First-principles data

Crystal  Space group  System  Method  Volume per atom [Å^3/atom]  measured
CoGe2  Cmce  -  HISS  14  -
Nb4Mo3Ni2  P-3m1  -0.75% axial strain in the [1-100] direction  hybrid DFT (HSE06)  16  -
BaO  P63mc  -  SG4  24  -
C6H6S6  P21/c  at 4.5 GPa  HSE06+D3  11  C6H6S6 (P21/c) at ambient pressure: volume = 13.81 Å³/atom (293 K, diffraction)
MgZnSe2  P3m1  -  DFT-PBEsol  24  -
Mg2SnSiAs4  I-4  +1% isotropic strain within the (100) plane  hybrid DFT (HSE06)  26  -
AuAlBrI3  P1  -  rVV10  37  -
PdPtSi2  P4mm  -  SOGGA  14  -
CdCr2VO6  R3  -  DFT-PBEsol  10  -
Sr2SnO4  Cmce  -  DFT-PBEsol  15  -
Au2InBi  P4/mmm  -0.75% uniaxial strain along [100]  PET-MAD-S 1.6 (machine-learned potential)  24  -
Mg6CuGa2  P-62m  -  MS1  19  -